NiBa4P2 (I-42d) was studied in r²SCAN, where its volume per atom equals 33 Å3/atom.

V3Tl2O7 (P31c) was studied in r²SCAN+U, where its volume per atom equals 16 Å3/atom.

Nb3Ag (P4/mmm) was studied in r²SCAN+rVV10, where its volume per atom equals 18 Å3/atom.

Within r²SCAN, Pt2LaO4 (P4_2/mmc) is found to have a volume per atom of 14 Å3/atom.

Within r²SCAN+U, LiMnF3 (Pc) is found to have a volume per atom of 11 Å3/atom.

In17ScN18 (R3m) was studied in r²SCAN+rVV10, where its volume per atom equals 15 Å3/atom.

BeNb2Si3 (Amm2) was studied in r²SCAN, where its volume per atom equals 14 Å3/atom.

Within r²SCAN+U, NiBeO2 (Fdd2) is found to have a volume per atom of 9 Å3/atom.

When As2S3 (P21/c) is measured, the volume is 23.14 Å³/atom (diffraction). Within r²SCAN+rVV10, As2S3 (Ia-3) is found to have a volume per atom of 24 Å3/atom.

Sm3RhO7 (Cmcm) was studied in r²SCAN, where its volume per atom equals 13 Å3/atom.

Within r²SCAN+rVV10, Sr3NdGe4O12 (P4/mmm) is found to have a volume per atom of 11 Å3/atom.

Within r²SCAN, ZnGd3O (Pm-3m) is found to have a volume per atom of 22 Å3/atom.